How well do first-principles methods describe C7H7N3O2S (P-1)?

### Volume
| source | value | notes |
|---|---|---|
| experiment | 11.12 Å³/atom | 294 K, diffraction |
| r²SCAN+rVV10 | 10.15 Å³/atom | calculated |